Calculated properties

Crystal; Symmetry; System; Theory; Remark; Result; lab value
Sr6SiO8; Fm-3m, No. 225; -; PBEsol; -; ε(0) 17; -
CaTiPt2In; I-4m2; -; OFR2; -; formation energy -0.8 eV per atom; -
Li3VTe4; P-43m, No. 215; -; HISS; -; mean atomic volume 36 Å3/atom; -
Ge3Si7; I-4m2, No. 119; -; HSE06; without LO-TO splitting; highest phonon wavenumber at q = 0 (without LO–TO splitting) 512 1/cm; Ge3Si7 (alloy, Fd-3m): highest zone-centre phonon 499 cm⁻¹ (film, Raman)
TiZn; P4/nmm, No. 129; -; HISS; without LO-TO splitting; highest phonon wavenumber at q = 0 (without LO–TO splitting) 306 1/cm; -
BeCd2ZnSe4; R3m; -; r2SCAN; -; directional harmonic mean hole mass ⟨1/mh*⟩⁻¹ 0.348 m_0; -
K2BaSrSb2; P-4m2, No. 115; -; HSE06; without LO-TO splitting; highest phonon wavenumber at q = 0 (without LO–TO splitting) 140 1/cm; -
KSi; P3m1; -; LDA; doubtful: it includes the strain energy of another functional's geometry; formation energy 0.0 eV per atom; -
GaAl4BAs6; Cm; -; LC-ωPBE; -; computed Eg 5.8 eV; -
L12 NbIr3; -; uniaxially strained by +3% along [110]; rev-vdW-DF2; -; mean atomic volume 15 Å3/atom; unstrained NbIr3 (Pm-3m): volume 14.75 Å³/atom (diffraction)
Sn3SSe5; R3, No. 146; -; rVV10; doubtful: the gap is so narrow that the bands may be inverted; effective mass of electrons 0.27 m_0; -
W2S3Se; P3m1, No. 156; -; HSE06+D3(BJ); -; computed minimum vertical band gap 1.859 eV; -